Calculations on TaWS₂Se₂ (space group Cm) with r²SCAN+D3(BJ) yield a calculated electronic band gap of 0.0 eV.

With r²SCAN+D3(BJ)-ATM, we obtain for a two-dimensional structure of SnPt₂O₆ (space group C2/m) (1-layer-thick film) (remark: doubtful) a CBM effective mass of 1.34 m0.

With PBEsol, we obtain for Ba3PbCu4Te8 (space group I4mm) a cell volume per atom of 29 A^3/atom.

Calculations on Pd at the Ca position (10-fold site) in Ca₃SiO (space group Imma) (on 1 of 18 sublattice sites) with HSE06 (remark: doubtful: it includes the strain energy of another functional's geometry) yield a substitutional energy of 1.8 eV.

With r2SCAN, we obtain for a neutral interstitial O atom in PtPd₈ (space group I4/mmm) (simulation box of 27 atoms) a density of states within about 0.4 eV of the Fermi energy of 1.454 states/eV per atom.

Calculations on In₂Ga₃P₄As (space group Imm2) with MS0 yield a calculated electronic band gap of 1.4 eV.

With PET-MAD-S 1.6 (machine-learned potential), we obtain for neutral antisite Sc on the Ir sublattice (site 1 of 3) in Sr₂ScIr₄Ge₃ (space group P-4m2) (30-atom supercell, elemental reference states) an E_f of 0.6 eV.

Calculations on Bi₄S₅Se (010) (space group C2/m) (thickness t = 4.0 Å) with PBEsol+D3 (remark: doubtful: it includes the strain energy of another functional's geometry) yield a surface energy σ of 0.4 J/m².

With PBEsol, we obtain for a (001) thin film of Ca₄PtAu (thickness t ≈ 11 Å (ordered-cell indices), Cd substitution at the outermost Ca sites) a density of states within about 0.2 eV of the Fermi energy of 0.622 states/eV per atom.

With r2SCAN, we obtain for Mg2MnIr5B2 (space group P4/mbm) (remark: not the ground state) a density of states within about 0.4 eV of the Fermi energy of 0.349 states/eV per atom, an electron spin polarization in an energy window around EF of 26.70 % and a largest local magnetic moment (spin contribution) of 3.333 Bohr magnetons.

Calculations on ScHfCoZn (110) (space group P4mm) (thickness t = 4.5 Å) with r2SCAN yield an avg. NN distance rNN of 2.556 angstrom, a slab thickness d between the centres of the outermost atoms of 2.430 angstrom and a smallest interatomic separation of 2.427 angstrom.

With WC, we obtain for BaZrPd₂Sb₂ (11-20) (space group P-3m1) (thickness t = 6.8 Å) a density of states within about 0.2 eV of the Fermi energy of 0.620 states/eV per atom.

Calculations on Ti₆CuGa₂ (space group P-62m) with r²SCAN+SOC yield a density of states within about 0.4 eV of the Fermi energy of 1.049 states/eV per atom.

Calculations on Ge at the Al position (site 2 of 2) in Ga₂Al₂BAs₅ (space group R3m) (on 1 of 8 sublattice sites) with TM (remark: doubtful: it includes the strain energy of another functional's geometry) yield a substitutional energy of 1.5 eV.

Calculations on a neutral K-on-La antisite in KLaTi2O6 (space group Imm2) (40-atom cell, from the pure elements) with PBEsol (remark: doubtful) yield an E_f of 7.3 eV.

Calculations on Bi at the Si position (next to 4 Si and 4 Zr) in zirconium disilicide (ZrSi₂) (space group C2/c) (on 1 of 20 sublattice sites) with PBEsol yield a density of states within about 0.4 eV of the Fermi energy of 0.328 states/eV per atom.

Calculations on CaZnP (001) (space group C2/m) (thickness t = 12.5 Å) with PET-MAD-S 1.6 (machine-learned potential) yield a surface energy σ of 0.6 J/m².

Calculations on the (101) surface of RuCo4Si5 (space group P4/mmm) (11.1 Å film) with PBEsol yield a density of states within about 0.2 eV of the Fermi energy of 0.563 states/eV per atom, an electron spin polarization in an energy window around EF of 0.31 % and a largest local magnetic moment (spin contribution) of 0.652 Bohr magnetons.

Calculations on RbZn₂BO₃Br₂ (space group R32) with HSE06 yield a calculated largest spacing between adjacent energy levels near the Fermi level of 5.297 eV and a calculated E_LUMO − E_HOMO of 5.297 eV. Experimentally, it has an optical gap of 5.79 eV (UV absorption edge).

With HSE06, we obtain for MnCo₄Ni₄ (space group I4/mmm) a calculated electronic band gap of 0.0 eV.

Calculations on ZrTi3Ta2Ge4 (space group Amm2) with r2SCAN yield a density of states within about 0.4 eV of the Fermi energy of 0.464 states/eV per atom, a VRH shear modulus G of 95.25 GPa, a Hill Young's modulus EH of 238.4 GPa, a Ti₂TaGe₂–Zr₂TaGe₂ mixing energy (P4/mbm endmembers as reference) of 19.48 meV/atom, a Poisson's ratio (Hill) of 0.251 and a longitudinal wave speed cL in a polycrystal of 5.694 km s⁻¹.

Calculations on CoPtNi2 (space group I4/mmm) with r2SCAN (remark: doubtful: it includes the strain energy of another functional's geometry) yield an E_f of -0.1 eV per atom.

With r2SCAN, we obtain for a neutral In-site vacancy (next to 2 As and 2 P) in In₅Ga₃P₃As₅ (space group Pmm2) (simulation box of 32 atoms) a calculated largest spacing between adjacent energy levels near the Fermi level of 0.478 eV and a calculated E_LUMO − E_HOMO of 0.000 eV.

With HSE06, we obtain for a neutral Li interstitial in Ga7P4AsSb2 (space group Cm) (28-atom cell, from the pure elements) (remark: doubtful: it includes the strain energy of another functional's geometry) an E_f of 0.8 eV.